Simulation summary

With r²SCAN+D3(BJ), we obtain for LaBrI₂ [Cmcm] (+1.5% biaxial strain in the (010) plane) a theoretical smallest direct gap of 2.872 eV.
Calculations on In₃SiCN₃ [Pm] (on the lattice of Ga3SiCN3) with PBEsol yield a theoretical smallest direct gap of 1.642 eV.
Calculations on Al₄GaP₅ [I-4] (+1.6% biaxial strain in the (001) plane) with DD-RSH-CAM yield a theoretical smallest direct gap of 3.017 eV.
As measured, unstrained ZnV2O6 (C2/m) has a smallest direct gap of 2.6 eV (powder, diffuse reflectance). Calculations on ZnV2O6 [C2] (+1.8% shear strain between [010] and [001]) with N12-SX yield a theoretical smallest direct gap of 4.146 eV.
With DSH, we obtain for ZnBa₂H₆ [P-3m1] (+1.2% biaxial strain in the (0001) plane) a theoretical smallest direct gap of 3.354 eV.
Calculations on Zn₂Hg₂MgTe₅ [Imm2] with DD-RSH-CAM yield a theoretical smallest direct gap of 1.351 eV.
Calculations on GeSi₃ [Pmma] (+1% uniaxial strain along [100]) with HSE06 yield a theoretical smallest direct gap of 1.059 eV.
With HSE06, we obtain for Si2CSn [Fmm2] (+1.5% biaxial strain in the (010) plane) a theoretical smallest direct gap of 0.381 eV, an energy relative to the unstrained cell of 6.287 meV/atom and a mean in-plane stress, positive in tension of 3.512 GPa.
Calculations on Zn2SSe [P3m1] with GLLB-SC yield a theoretical smallest direct gap of 2.680 eV.
With HSE06, we obtain for Al₃GaSc₄N₈ [R3m] a theoretical smallest direct gap of 2.187 eV and a hole mass (harmonic mean over directions) of 0.536 m_e.
Calculations on AuSbS₂ [Pnma] with DSH yield a theoretical smallest direct gap of 1.401 eV.
With HSE06, we obtain for AlAgSiSe₄ [I-4] (+2% uniaxial strain along [001], other dimensions held) a theoretical smallest direct gap of 3.163 eV.
Calculations on Y₂RbCsO₄ [P-6m2] (on the lattice of CsRbLa2O4) with HSE06 yield a theoretical smallest direct gap of 4.337 eV.
With RS-DDH, we obtain for SrPb3S4 [Cmmm] a theoretical smallest direct gap of 1.233 eV.
With DD-r²SCANH+SOC, we obtain for In₄O₄I₃Br [Cm] a theoretical smallest direct gap of 2.383 eV.
Experimentally, unstrained In2O3 (Ia-3) has an optical gap of 3.7 eV. Calculations on In2O3 [Pbcn] (+0.75% uniaxial strain along [010]) with evGW0@PBEsol yield a theoretical smallest direct gap of 1.877 eV.